First-principles data

Compound, Symmetry, System, Method, Remark, Result, measured
GeTa2C2Sn, "P3m1, trigonal", -, DFT-r2SCAN, -, density of states N(E) averaged over approximately E_F ± 0.2 eV 0.474 states/eV per atom, -
BaSn2Bi2, P-3m1, -, PET-OMat-S (machine-learned potential), -, lowest zone-centre optic mode frequency (negative when imaginary) 28.32 1/cm, -
HfSeO, -, "two-dimensional structure, +1% biaxial strain in its plane", HSE06@PBE, -, calculated band-gap energy 2.10 eV, -
ordered Ga0.5Al0.5P, "P-4m2, tetragonal", on the lattice of GaAlAs2, DFT-PBEsol, -, polycrystalline shear modulus in the Voigt-Reuss-Hill approximation 44.65 GPa; VRH Young's modulus 102.9 GPa; C11 114.8 GPa; C12 6.55 GPa; C13 26.78 GPa, -
SnGeS2, -, "sheet, on the lattice of SnGeSe2", PBE0@PBE, -, calculated band-gap energy 2.77 eV, -
KYNiO3, "Imm2, orthorhombic", -, revPBE, -, calculated band-gap energy 0.25 eV, -
CdZnSn2O6, R3, on the lattice of MgZnSn2O6, DFT-PBE, -, calculated direct band gap 1.511 eV, -
Ba4Y2ScInSe10, "Cm, monoclinic", -, DFT-HSE06, -, calculated direct band gap 2.375 eV, -
Ba3PBi, P-6m2, -, PBE+D3(BJ), -, enthalpy of formation -0.74 eV per atom, -
ferroelectric LiTaO3, R3c, -, DFT-PBEsol, -, calculated band-gap energy 3.75 eV, "optical gap 4.64 eV (single crystal, optical absorption)"
Au2ZnGeS4, "I-42m, tetragonal", -, BLYP, doubtful: it includes the strain energy of another functional's geometry, enthalpy of formation -0.19 eV per atom, -
TiSiC2, R3m, -1% biaxial strain in the (0001) plane, DFT-PBEsol, doubtful, electron effective mass m* 0.79 m_0, -
Hf2SnS5Se, -, two-dimensional structure, SCAN, -, calculated band-gap energy 1.07 eV, -
B2 PdMn, Pm-3m, -, DFT-PBEsol, -, mass per unit volume 9.443 g/cm3; avg. NN distance r_NN 2.641 Å; unit cell dimension a 3.050 Å; average of the 8 shortest interatomic distances from the Pd site 2.641 Å, "a = 3.16 Å (β, CsCl type, approximate)"
HfTi3O8, Immm, -, DFT-r2SCAN, -, calculated direct band gap 2.486 eV, -
Ti3Se2O4, "C2, monoclinic", -, MACE-MPA-0 (machine-learned potential), -, enthalpy of formation -2.34 eV per atom, -
TaVO5, Pm, on the lattice of TaNbO5, vdW-DF-C09, -, calculated direct band gap 0.992 eV, -
ordered Sb2Se1.5Te1.5, "Pm, monoclinic", -1% uniaxial strain along [100], PBE+D3(BJ), doubtful: the gap is so narrow that the bands may be inverted, electron effective mass m* 0.31 m_0, -
strontiofluorite (SrF2), -, -0.5% biaxial strain in the (110) plane, DFT-r2SCAN, -, lowest zone-centre optic mode frequency (negative when imaginary) 221.7 1/cm; mean clamped-ion dielectric constant 2.163, "unstrained SrF2 (fluorite, Fm-3m): electronic permittivity 2.07"
ZrWSe4, Pc, -, PW91, -, density of states N(E) averaged over approximately E_F ± 0.4 eV 0.506 states/eV per atom, -
MnSiN2, "Pna21, orthorhombic", -0.5% biaxial strain in the (010) plane, DFT-PBEsol, -, electron effective mass m* 3.59 m_0, -
high quartz (SiO2), -, +0.75% biaxial strain in the (10-10) plane, HSE06@PBE, -, calculated direct band gap 7.587 eV, "unstrained SiO2 (P42/mnm): optical gap 8.75 eV (single crystal, 290 K, optical absorption threshold)"
SrLaFeTiO6, "F-43m, cubic", +0.75% uniaxial strain along [111], LAK, -, calculated band-gap energy 0.00 eV, -
LiAlNi4Se8, "F-43m, cubic", -, SevenNet-l3i5 (machine-learned potential), -, lowest zone-centre optic mode frequency (negative when imaginary) 55.90 1/cm, -
ordered WS0.75Se1.25, "P3m1, trigonal", -2% biaxial strain in the (0001) plane, PET-OMat-S+D3(BJ) (machine-learned potential), -, atomic volume 18.5 A^3/atom, -
AgP2TaSe6, "C2, monoclinic", -, PBE+D3(BJ), -, average of the 6 shortest interatomic distances from the Ta site 2.599 Å, -
Hg3SeTe2, "P3m1, trigonal", -, DFT-PBEsol, -, atomic volume 32.6 A^3/atom, -
NaHP2O6, "R32, rhombohedral", -, HSE06@PBE, -, calculated direct band gap 3.763 eV, -
LiBaGaF6, "P312, trigonal", -, DFT-PBEsol, doubtful: it includes the strain energy of another functional's geometry, enthalpy of formation -3.17 eV per atom, -
ordered Ge1.5Si1.5N4, "Pm, monoclinic", -, DFT-PBE, -, minimum first-shell coordination distance d_min of Si 1.744 Å; longest Si bond length in the first coordination shell 1.786 Å, -
Zn2SiMoO7, "Cm, monoclinic", on the lattice of Cd2SiMoO7, DFT-PBEsol, -, electron effective mass m* 2.78 m_0, -
Al2InN3, "P-3m1, trigonal", -, DFT (LDA), -, hole effective mass (harmonic mean over directions) 0.651 m_0, -